Simulation summary

r2SCAN gives NbNiGe in P-62m a formation energy per atom of -0.45 eV per atom. PBEsol predicts that PbZnCa in P63mc (at 0.5 GPa) has a volume of 23.8 A^3/atom. SevenNet-0 (machine-learned potential) predicts that Ca4SOF4 in C2/m (remark: without LO-TO splitting) has a highest Γ-point phonon frequency of 346 cm^-1. N12-SX predicts that lithium hexafluorotantalate in Fm-3m has a calculated minimum direct band gap of 8.632 eV. r2SCAN predicts that Hf2PdIn in P4/mmm has a calculated VBM–CBM gap of 0.00 eV. WC predicts that NaTaSe2 in P-6m2 has a formation energy per atom of -0.95 eV per atom. In the lab, GaP (F-43m) shows a volume of 20.24 Å³/atom (diffraction). PBEsol predicts that zinc-blende GaP in F-43m has a volume of 20.1 A^3/atom. r2SCAN predicts that ordered In0.4Ga0.6N in I-4m2 has a volume of 12.9 A^3/atom. PET-MAD-S 1.6 (machine-learned potential) gives AlAgMo3Ti3 in R3 a volume of 15.7 A^3/atom. PBEsol gives AlCuNiTi in F-43m an electronic density of states near the Fermi level (within about 0.2 eV) of 0.511 states/eV per atom and an average vF of 3.154 10⁵ m/s. HSE06 predicts that V5MoN6 in P-62m has a calculated VBM–CBM gap of 0.00 eV. MS1 predicts that AlAu2MgCa in F222 has an electronic density of states near the Fermi level (within about 0.4 eV) of 0.452 states/eV per atom. PBEsol gives K5YBa2S6 in C2/m (remark: without LO-TO splitting) a highest Γ-point phonon frequency of 293 cm^-1. MACE-MPA-0 (machine-learned potential) predicts that Co2CaSi2 in I4/mmm (+1% uniaxial strain along [110]) has a lowest q = 0 optical phonon frequency ν_opt (minus sign if imaginary) of 170.9 cm^-1. r2SCAN gives CuTi4C2Sb in P-6m2 an electronic density of states near the Fermi level (within about 0.2 eV) of 0.672 states/eV per atom. r²SCAN+SOC gives WGe5C6 in C222 (on the lattice of WSi5C6) an electronic density of states near the Fermi level (within about 0.4 eV) of 0.316 states/eV per atom. PBEsol predicts that Sn3SSe2 in C2/c has a polycrystalline shear modulus in the Voigt-Reuss-Hill approximation of 31.16 GPa, an aggregate Young's modulus Y (VRH) of 79.11 GPa, a Poisson's ratio (Voigt–Reuss–Hill average) of 0.269, a longitudinal wave speed cL in a polycrystal of 4.073 km/s, a transverse sound velocity vt of the polycrystalline aggregate of 2.288 km/s and a Debye temperature derived from elastic moduli of 257.9 K. LDA predicts that Pd2ZrSi2 in I4/mmm has a formation energy per atom of -0.87 eV per atom. r2SCAN predicts that MgCaLi2Br4Cl2 in P1 has an electron effective mass m* of 0.37 m_0. r2SCAN predicts that W3Cr5 in P4/mmm has a theoretical density of 12.83 g cm⁻³, a ⟨dNN⟩ of 2.555 Å, an a-axis lattice constant of 2.975 Å, a lattice parameter c of 11.87 Å and a W-site bond length averaged over the 8 nearest neighbours of 2.594 Å. r2SCAN gives PdIrYLa in F-43m a resistivity ρ at 300 K of 19.9 uOhm cm. r²SCAN+rVV10 predicts that Hf2Zr2CN3 in P-3m1 has a formation energy per atom of -1.77 eV per atom. PBEsol gives TiAuZn in P4mm a lowest q = 0 optical phonon frequency ν_opt (minus sign if imaginary) of 65.28 cm^-1. LC-ωPBE gives GaAl2BN4 in I-42m (at 9 GPa) a calculated minimum direct band gap of 9.541 eV. SevenNet-l3i5 (machine-learned potential) predicts that In4BaGe2Si in P4/mmm has a volume of 27.1 A^3/atom. HSE06 predicts that NbBiPb2O6 in C2/m (on the lattice of Ba2BiNbO6) has a ⟨dNN⟩ of 2.149 Å and a Pb-site bond length averaged over the 5 nearest neighbours of 2.605 Å. PBEsol predicts that Pb5SnC4Ge2 in P1 has a formation energy per atom of 1.07 eV per atom. r2SCAN predicts that Zn2PdNiAs2 in P-4m2 (+0.75% uniaxial strain along [100]) (remark: without LO-TO splitting) has a highest Γ-point phonon frequency of 233 cm^-1. r²SCAN+SOC gives Ti2TaSn in Cmcm an electronic density of states near the Fermi level (within about 0.2 eV) of 0.813 states/eV per atom. r²SCAN+D3(BJ) predicts that AcF2I in P-3m1 (-1.6% uniaxial strain along [1-100]) has an average transverse strain of 0.462 %. r2SCAN gives Zn2Si2P3Sb in C2 a harmonic average of the effective mass of holes over crystal directions of 0.232 m_0. MACE-MPA-0 (machine-learned potential) predicts that PtCoZnGa in F-43m (remark: not the ground state) has a lowest q = 0 optical phonon frequency ν_opt (minus sign if imaginary) of 145.0 cm^-1.